DFT results

With PBEsol, we obtain for Mo3CoB3 (Cmcm) a lattice constant a of 3.141 Å, a lattice constant b of 8.387 Å, a lattice constant c of 10.69 Å, a density of 8.946 g/cm³, a mean distance to the nearest neighbour of 2.085 Å and a mean distance from Co to its 4 nearest neighbours of 2.045 Å.

With PBEsol, we obtain for zinc-blende GaN (F-43m) a lattice constant a of 4.496 Å, a density of 6.118 g/cm³, a mean distance to the nearest neighbour of 1.947 Å and a shortest distance between two atoms of 1.947 Å. Experiment gives GaN (F-43m) a = 4.52 Å (cubic, 300 K) and a density of 6.095 g/cm³ (zincblende).

Calculations on the Sr-Al compound SrAl4 (I4/mmm) with r²SCAN yield a lattice constant a of 4.442 Å and a lattice constant c of 11.23 Å. In the lab, it shows a = 4.45, c = 11.187 Å (single crystal, single-crystal X-ray diffraction).

Calculations on pseudobrookite-type Ti3O5 with PBEsol yield a lattice constant a of 3.759 Å, a lattice constant b of 9.742 Å, a lattice constant c of 9.905 Å, a density of 4.095 g/cm³, a mean distance to the nearest neighbour of 1.922 Å and a shortest distance between two atoms of 1.895 Å. Measurements on Ti3O5 (Cmcm) find a = 3.747, b = 9.465, c = 9.715 Å (diffraction, on the paper's own axes). Measurements on Ti3O5 (monoclinic, C2/m) find a density of 4.24 g/cm³ (X-ray density).